Computed values

GaIn4P3Sb2 [R3m], -1.5% equibiaxial strain in (11-20) by PBEsol → E_strained − E_unstrained 4.032 meV per atom, mean in-plane normal stress in the tension-positive convention -1.545 GPa
Cl3HRb4 [Imma] by PET-OMat-S (machine-learned potential) → ΔE_f -1.60 eV per atom
VC [P63/mmc] by BLYP → mean atomic volume 11.0 A^3/atom; vs expt.: VC (Fm-3m): volume = 9.14 Å³/atom (diffraction)
Sn3S4Se2, sheet, +1% biaxial strain in its plane by PBE (remark: doubtful) → E_vac − E_VBM 6.06 eV
ordered Hf0.25Zr0.75O2 [P1] by HSE06@PBE → calculated smallest valence-to-conduction band gap at the same k-point 5.689 eV
Li2O6SbTa [R3], +1.2% equibiaxial strain in (11-20) by RPBE → calculated smallest valence-to-conduction band gap at the same k-point 3.387 eV
ordered Ge0.875Sn0.125 [P3m1], +2% equibiaxial strain in (0001) by PBEsol → length of lattice vector a 4.169 Å, unit-cell edge length c 13.34 Å, mass density 5.187 g/cm^3, mean NN distance 2.500 Å, shortest Ge nearest-neighbour distance 2.465 Å, distance from Ge to its farthest first-shell neighbor 2.638 Å
ordered Sn0.25Ge0.375Si0.375 [R3m] by SCAN → ΔE_f 0.13 eV per atom
Al2AsSb [R3m], -0.75% biaxial strain in the (0001) plane by HSE06@PBE → calculated smallest valence-to-conduction band gap at the same k-point 1.003 eV
Sr3Hf3Al16 [C2/m] by PET-OMAD-S (machine-learned potential) → lowest q = 0 optical phonon frequency ν_opt (minus sign if imaginary) 47.50 1/cm
BGe2Ta [R3m], lattice parameters set to VBGe2 values by PBEsol → mean density of states in a window of roughly ±0.2 eV centred on E_F 0.278 states/eV per atom, mean Fermi velocity ⟨v_F⟩ 7.709 10⁵ m/s
S8TaW3 [Pmm2], -1% equibiaxial strain in (010) by r2SCAN+D3(BJ) → mean atomic volume 18.0 A^3/atom